First-principles data

PET-MAD-S 1.6 (machine-learned potential) gives cubic AlIrMo6 [Pm-3] (1:1 superlattice) a formation energy of -0.22 eV/atom. rev-vdW-DF2 predicts that rhombohedral Br2Pd [R-3m] has a formation energy of -0.36 eV/atom. In experiments on Br2Pd (P21/c), the formation enthalpy is -104.2 kJ/mol (298 K). GGA-PBE gives tetragonal ordered TiPtSi0.5Ge0.5 [P-4m2] (2:2 superlattice) a formation energy of -0.89 eV/atom. LDA predicts that hexagonal CoRu2W [P-6m2] has a formation energy of 0.16 eV/atom. RPBE gives cubic NiPt2 [Fm-3m] (remark: doubtful: it includes the strain energy of another functional's geometry) a formation energy of 0.24 eV/atom. GGA-PBEsol gives trigonal GaN3Y2 [P-3m1] (remark: doubtful: it includes the strain energy of another functional's geometry) a formation energy of -1.23 eV/atom. GGA-PBEsol gives alpha-SiZr [Pnma] a formation energy of -1.03 eV/atom. Experimentally, it has a formation enthalpy of -37 kcal/mol, or -0.802 eV/atom (FeB type, 298 K). BLYP+D3(BJ) predicts that tetragonal ordered Sn0.5Ge0.5O2 [P-42_1m] (remark: doubtful: it includes the strain energy of another functional's geometry) has a formation energy of -1.64 eV/atom. GGA-PBEsol gives Cd2Sn2SSe2Te [Pmm2] (2 + 2 superlattice) a formation energy of -0.39 eV/atom. r2SCAN+rVV10 predicts that monoclinic ordered Sn0.25Ge0.75S0.5Te0.25Se0.25 [Pm] (2:2 superlattice) (remark: doubtful: it includes the strain energy of another functional's geometry) has a formation energy of -0.25 eV/atom. LDA gives orthorhombic ordered Zn0.5Cd0.5TiCSe [Pmm2] (2:2 superlattice) a formation energy of -0.09 eV/atom. RPBE gives orthorhombic HfO4Si [Cmmm] (remark: doubtful: it includes the strain energy of another functional's geometry) a formation energy of -2.59 eV/atom. Measurements on HfO4Si (I41/amd) find a formation enthalpy of -2050 kJ/mol (powder, 298 K, drop solution calorimetry). PET-MAD-S 1.6 (machine-learned potential) predicts that tetragonal GaLaPd2Sb [P4/nmm] (1:1 superlattice) has a formation energy of -0.96 eV/atom. PW91 predicts that rhombohedral AlInO3 [R3c] (remark: doubtful: it includes the strain energy of another functional's geometry) has a formation energy of -2.26 eV/atom. GGA-PBE predicts that rhombohedral ordered Al0.25In0.25Ga0.5Sb0.25As0.75 [R3m] (2:2 superlattice) has a formation energy of -0.25 eV/atom. WC predicts that Mg3AsP [P3m1] (1 + 1 superlattice) has a formation energy of -0.65 eV/atom. PET-OMAD-S (machine-learned potential) predicts that orthorhombic SiTiZr [Cmcm] has a formation energy of -0.75 eV/atom. MACE-MPA-0 (machine-learned potential) predicts that trigonal LaLu2O6Sc [P3m1] (1:1 superlattice) has a formation energy of -3.60 eV/atom. GGA-PBEsol predicts that hexagonal BiNa6P [P-6m2] (1:1 superlattice) has a formation energy of -0.33 eV/atom. r²SCAN gives orthorhombic La3Lu [Imm2] a formation energy of 0.04 eV/atom. GGA-PBEsol predicts that orthorhombic La6LuSc [Pmm2] (1:1 superlattice) has a formation energy of 0.06 eV/atom. MACE-MPA-0+D3(BJ) (machine-learned potential) gives Cd2Zn2Se2TeS [P3m1] (1 + 1 superlattice) a formation energy of -0.55 eV/atom. r²SCAN gives trigonal CoFeNi [P3m1] (remark: doubtful: it includes the strain energy of another functional's geometry) a formation energy of 0.02 eV/atom. LDA gives In4Sb3P [P-43m] a formation energy of -0.08 eV/atom.